DFT results

When Ni3PdTi2HfSb4 (Pm) is calculated with MACE-MPA-0 (machine-learned potential) (remark: without LO-TO splitting), the highest zone-center phonon frequency is 234 cm⁻¹. When Mg5BeSSe5 (R3) is calculated with DFT-LDA, the calculated band gap is 2.65 eV. When ordered Ge0.25Si0.75O2 (Cmmm) is calculated with G0W0+BSE, the refractive index at 589 nm with excitons is 1.814. When AuAlF5 (P4/n) is calculated with r²SCAN+D3(BJ), the density is 5.364 g/cm³, the mean distance to the nearest neighbour is 1.788 Å, the lattice constant a is 6.953 Å, the lattice constant c is 4.085 Å and the mean distance from the Al site to its 4 nearest neighbours is 1.687 Å. In the lab, unstrained PtMn (P4/mmm) shows a band gap of 0 eV (metallic, no gap). When PtMn (P4/mmm) (+1% biaxial strain in the (100) plane) is calculated with HSE03, the calculated band gap is 0.00 eV. Experiment gives unstrained NpAsTe (ZrSiS type, P4/nmm) a = 4.23, c = 8.982 Å. We ran DFT (PBEsol) on NpAsTe (P4/nmm) (+1% [001] uniaxial strain) and found that its lattice constant a is 4.043 Å, its lattice constant c is 8.781 Å, its density is 10.17 g/cm³, its mean distance to the nearest neighbour is 2.965 Å, its shortest distance from As to its first shell of neighbours is 2.859 Å and its longest distance from As to its first shell of neighbours is 2.982 Å. We ran r2SCAN meta-GGA on PtFeBaO6 (P-31c) (non-spin-polarized) and found that its volume is 14.2 Å³ per atom. We ran rVV10 on CS2 (Pnma) and found that its volume is 25.0 Å³ per atom. Experiment gives unstrained MgSiAs2 (I-42d) a band gap of 1.83 eV. We ran CAM-B3LYP on chalcopyrite MgSiAs2 (+1.5% shear deformation between [100] and [001]) and found that its calculated band gap is 4.46 eV. We ran DFT-LDA on Fe2SrS6 (P-31m) (remark: doubtful: it includes the strain energy of another functional's geometry) and found that its formation energy is -0.90 eV per atom. We ran DFT (PBEsol) on Ag2ScNaCl6 (R3) and found that its bulk modulus is 35 GPa. We ran DFT (PBEsol) on Ir2PtCoGe2Si6 (Pm) ((001) biaxial strain, ε = -1%) and found that its density of states within about 0.4 eV of the Fermi level is 0.292 states/eV per atom, its energy relative to the unstrained cell is 1.487 meV/atom and its mean in-plane stress, positive in tension is -1.328 GPa. When Cu3AsSe4 (I-42m) is calculated with MACE-MPA-0 (machine-learned potential), the volume is 22.2 Å³ per atom. When RhSbTe (Pmn21) is calculated with MACE-MPA-0 (machine-learned potential), the bulk modulus is 100 GPa. We ran r2SCAN meta-GGA on triclinic WCuO4 (under 3 GPa pressure) and found that its longest distance from O to its first shell of neighbours is 2.051 Å and its change in volume is -2.922 %. We ran HSE12s on BeAg2GeSe4 (Aem2) and found that its calculated band gap is 0.00 eV. When unstrained ZnSnAs2 (I-42d) is measured, the volume is 25.04 Å³/atom (diffraction). We ran HSE06 hybrid DFT on chalcopyrite ZnSnAs2 (I-42d) (-1.5% biaxial strain in the (001) plane) and found that its volume is 25.0 Å³ per atom. We ran r2SCAN meta-GGA on CaLaSeS (P4mm) and found that its volume is 26.0 Å³ per atom. We ran PET-OMat-S (machine-learned potential) on OsCs3O4 (I4/mmm) and found that its bulk modulus is 28 GPa. When Ta2Ti2HfN5 (R-3m) is calculated with DFT (PBEsol), the volume is 10.2 Å³ per atom. We ran DFT (PBEsol) on Al2Pt2LaLi (P-3m1) and found that its calculated band gap is 0.00 eV. When Be3Hg3SeTe5 (P3m1) is calculated with HSE06 hybrid DFT, the formation energy is -0.32 eV per atom. When In3GaP4 (R-3m) (at 6 GPa) is calculated with r2SCAN meta-GGA, the change in volume is -5.798 %. We ran r2SCAN meta-GGA on AuPt4Zr5 (P4/mmm) and found that its volume is 18.3 Å³ per atom. We ran DFT-LDA on In8Al2As8BiSb (Pm) (remark: doubtful: it includes the strain energy of another functional's geometry) and found that its formation energy is -0.17 eV per atom. When Sb4MnSe8 (R-3m) ((0001) biaxial strain, ε = +2.4%) is calculated with PBEsol+DMFT, the largest lasting moment of a d shell in the paramagnet is 4.109 μB and the largest instantaneous moment of a d shell is 4.194 μB. When MnNb2Se4 (C2/m) (↑↓↑↓ spin stacking of (010) planes) is calculated with r2SCAN meta-GGA, the density of states within about 0.4 eV of the Fermi level is 0.337 states/eV per atom and the largest spin moment on one atom is 4.129 μB. When Zn2Cu3Cd3Ba8 (P1) is calculated with DFT-LDA (remark: doubtful: it includes the strain energy of another functional's geometry), the formation energy is 0.03 eV per atom. We ran DFT (PBEsol) on Zn3FePt4 (I4/mmm) and found that its net magnetic moment is 0.48 μB per atom. When LaNi (P63/mmc) is calculated with r2SCAN meta-GGA, the density is 7.126 g/cm³, the mean distance to the nearest neighbour is 2.716 Å, the lattice constant a is 4.623 Å, the lattice constant c is 4.976 Å and the mean distance from the Ni site to its 8 nearest neighbours is 2.830 Å. When La3Ru2Zn4 (C2/m) is calculated with PET-OMat-S (machine-learned potential), the bulk modulus is 61 GPa. Measurements on NbI5 (P-1) at ambient pressure find a volume of 37.95 Å³/atom (diffraction). When NbI5 (P-1) (under 8 GPa pressure) is calculated with rev-vdW-DF2, the volume is 29.6 Å³ per atom.